Bi3SbTe6 (No. 166)
functional: HSE06+D3
enthalpy of formation: -0.22 eV atom⁻¹

Ba3Fe2WO9 (P63mc), (10-10) surface
functional: r²SCAN+U
surface formation energy: 0.96 J/m^2

Mn3Si (No. 223), (221)-oriented surface
functional: r2SCAN meta-GGA
WF: 4.16 eV

TmMn2O5 (No. 55)
functional: r2SCAN meta-GGA
average volume per atom: 10.6 Å^3/atom

Y3ThAs4 (Cmmm)
functional: the bands' velocities (r²SCAN, with PBEsol's spin-orbit correction)
intraband plasma energy at the r2SCAN level: 3.72 eV

C40 TaGe2
functional: optB86b-vdW
average volume per atom: 16.1 Å^3/atom
observed: volume 15.79 Å³/atom (diffraction)

BaSrTi2O6 (P4mm), (101) surface
functional: r2SCAN meta-GGA
surface formation energy: 1.27 J/m^2

SrIrBe (No. 129)
functional: Eliashberg theory (on r²SCAN's linear response, with PBEsol's spin-orbit correction)
Sommerfeld constant from r2SCAN with any spin-orbit coupling correction included: 3.84 mJ/(mol K²)
superconducting transition temperature from anisotropic Eliashberg theory in r2SCAN, including any correction for spin-orbit coupling: 0.0 K
electron-phonon coupling parameter λ_el-ph: 0.21
superconducting critical temperature T_c from the isotropic Eliashberg equations: 0.0 K
λ × mean-squared phonon energy from r2SCAN (SOC correction included, if any): 153 meV²
logarithmic moment ω_log of the Eliashberg spectral function at the r2SCAN level, after any spin-orbit correction: 14.2 meV

Zr4N3 (R-3m)
functional: phonons alone in r²SCAN, at 300 K
electron mean free path λ at room temperature (r2SCAN): 3.0 nm

GaAl4Sb5 (No. 44)
functional: r²SCAN+rVV10
average volume per atom: 29.1 Å^3/atom

Ba3Sc4O9 (No. 166)
functional: r²SCAN+rVV10
enthalpy of formation: -3.59 eV atom⁻¹

MgNi2Sb (Fm-3m), (331) surface, no spin
functional: r²SCAN+rVV10
remark: perhaps lowered by a distortion
surface formation energy: 1.11 J/m^2

δ-Pd2Al3 (P-3m1), (01-11) surface
functional: r²SCAN+rVV10
surface formation energy: 1.58 J/m^2

Ca3Bi2O (No. 63)
functional: r²SCAN+rVV10
magnetic moment: 0.00 μB/atom

LaVN3 (No. 1)
functional: HSE06 hybrid DFT
calculated energy band gap: 1.62 eV

AgBe2AlTe4 (No. 121)
functional: AMSET without the carriers' screening of phonons (r²SCAN's bands fitted to HSE06's, with spin-orbit coupling)
Fröhlich scattering fraction for electrons in the impurity-free crystal at 900 K: 94 %
ratio of the maximum n-type power factor along the best axis to the worst-axis power factor at the same carrier concentration (AMSET, 900 K): 1.3
AMSET-calculated best-axis power factor (PF) at 900 K, maximized over electron concentration: 40.1 μW/(cm K²)
electrical conductivity at an electron concentration of 10¹⁹ cm⁻³ and 900 K (AMSET): 42 S/cm
electron mobility at n = 10¹⁹ cm⁻³ and 900 K (AMSET): 26 cm²/(V s)

chalcopyrite BeSiAs2 (I-42d)
functional: r2SCAN meta-GGA
lattice thermal conductivity along the most conductive direction at room temperature (BTE, r2SCAN): 124.75 W m-1 K-1
fraction of bulk lattice thermal conductivity retained at a grain size of 50 nm at room temperature (r2SCAN): 14.6 %

Ni9O10 (No. 2)
functional: r2SCAN meta-GGA
maximum on-site magnetic moment: 1.58 μ_B
spontaneous magnetization: 0.00 T
FM stabilisation energy against the most favourable competing order: -120 meV per magnetic atom

Cd2Si2AsP3 (No. 5)
functional: Boltzmann equation in the hybrid HSE06
off-diagonal fraction κ_OD/κ_L at room temperature from phonon Boltzmann transport at the HSE06 level: 0.64 %
highest-to-lowest directional ratio of lattice thermal conductivity κ_l at room temperature obtained by solving the BTE with HSE06: 1.09
lattice contribution to the thermal conductivity at room temperature, minimized over direction (Boltzmann equation, HSE06 hybrid functional): 10.36 W m-1 K-1
HSE06 mean relative line width of the phonon modes at room temperature from the Peierls-Boltzmann equation: 0.90 %
average lattice thermal conductivity at room temperature (HSE06): 10.76 W m-1 K-1

LuSnSbO6 (No. 149)
functional: DFT (PBEsol)
enthalpy of formation: -2.16 eV atom⁻¹

TlNbTeO6 (No. 46)
functional: G0W0 from r²SCAN
calculated minimum direct gap minus fundamental gap from G0W0, excluding exciton binding: 0.31 eV

Ca2AgCoN2 (Pmmm), temperature: 300, mass of: Ag, mass: 63.5
functional: Boltzmann equation in r²SCAN, with Ag's mass set to 63.5
remark: without scattering by spins
directionally averaged κ_L at room temperature from the r2SCAN phonon BTE with one element's mass altered: 7.43 W m-1 K-1
largest principal value of the r2SCAN BTE lattice thermal conductivity tensor at room temperature with the mass of one element artificially altered: 14.97 W m-1 K-1
r2SCAN BTE phonon thermal conductivity κ_ph in the direction of poorest heat conduction at room temperature, with one element assigned a different mass: 2.22 W m-1 K-1
r2SCAN-BTE phonon thermal conductivity anisotropy factor (highest/lowest direction) at room temperature after changing the atomic mass of one element: 6.73
mean phonon thermal conductivity of the isotopically pure crystal at room temperature from the Boltzmann transport equation in r2SCAN, with the mass of one element altered: 7.47 W m-1 K-1
κ_ph,a (300 K, r2SCAN BTE, modified mass for one atomic species): 14.97 W m-1 K-1

γ-Y2Si2O7 (No. 14)
functional: HSE06 hybrid DFT
calculated energy band gap: 6.73 eV

HfCuGeAs (P4/nmm)
functional: r2SCAN meta-GGA
intermediate principal plasma energy normalized to the largest: 1
solar absorptance of a flat surface: 48 %
luminous transmittance in daylight (10 nm film): 24 %
plasmonic figure of merit −ε′/ε″ at 633 nm: 0.00
reflectivity at 633 nm: 46 %
reflectance difference between polarizations at 633 nm: 4 points

TaNi4Al3 (R-3m)
functional: r2SCAN meta-GGA
spin polarization P of the electric current (P < 0 for minority spin): 0.00 %
minimum plasma frequency over all directions: 3.59 eV
intraband plasma frequency maximised over crystal directions: 3.61 eV
ρλ: 14.4 10⁻¹⁶ Ω m²
ρ × λ (best axis): 14.2 10⁻¹⁶ Ω m²
resistivity × electron MFP, worst axis: 14.5 10⁻¹⁶ Ω m²

KPd6Se2 (P4/mmm)
functional: phonons alone in r²SCAN, at 300 K
electron mean free path λ at room temperature (r2SCAN): 2.9 nm

Sr2Cu2ZrS5 (No. 12)
functional: DD-r²SCANH with spin-orbit coupling
calculated energy band gap: 0.95 eV

Mn2CrI4Br2 (No. 12)
functional: r2SCAN meta-GGA
ρ_calc: 4.65 g/cm3
E_compound − E_competing phases: 20 meV atom⁻¹
atomization energy per atom: 2.83 eV atom⁻¹

Cu2MgGeSe4 (I-42m)
functional: r2SCAN meta-GGA
ρ_calc: 4.96 g/cm3
E_compound − E_competing phases: 18 meV atom⁻¹
atomization energy per atom: 3.52 eV atom⁻¹

Ga2TeS2 (No. 109)
functional: r²SCANh, of the electrons alone, at long wavelengths
refractive index anisotropy (Δn): 0.076
n: 2.366

2H-SnS2, temperature: 600, bands: hse06, doping: 19
functional: r²SCAN's bands fitted to HSE06's (with spin-orbit coupling)
HSE06+SOC band gap of the bands used (negative for band overlap): 2.19 eV

La2O(CN2)2 (No. 15)
functional: r²SCAN+rVV10
magnetic moment: 0.00 μB/atom